Computed values

[r²SCAN+rVV10] Na4CeAc3S8 in R-3m: Js = 0.028 T
[DFT (r2SCAN)] RbCuRu2O8 in R-3: Js = 0.13 T, electron spin polarisation at εF = 100 %
[r²SCAN+U+rVV10] Tl6Fe3Cl14 in P1: Js = 0.070 T
[DFT (r2SCAN)] RbLiPa2S5 in I4/mcm: Js = 0.11 T
[DFT (r2SCAN)] YSc2Mg9 in R-3m: Js = 0.048 T, electron spin polarisation at εF = 25 %
[r²SCAN+U] BiNiIn2O6 in R3: Js = 0.10 T, electron spin polarisation at εF = -72 %
[r²SCAN+U] MnNb3(PO4)6 in P1: Js = 0.098 T
[DFT (r2SCAN)] YCo4Al in P-6m2: Js = 0.74 T, electron spin polarisation at εF = -42 % [measured: YCo4Al (alloy, P6/mmm): saturation moment per atom = 0.7 μB (4 K, magnetisation to 9 T)]
[DFT (r2SCAN)] Ni4PtAl in C2/m: Js = 0.38 T, electron spin polarisation at εF = -66 %
[DFT (r2SCAN)] Sc6MgIn in P4/mmm: Js = 0.23 T, electron spin polarisation at εF = 55 %
[r²SCAN+U+rVV10] Na2TlMnI6 in R3: Js = 0.13 T, electron spin polarisation at εF = -13 %
[DFT (r2SCAN)] CaCo6Ga6 in Immm: Js = 0.62 T, electron spin polarisation at εF = -33 %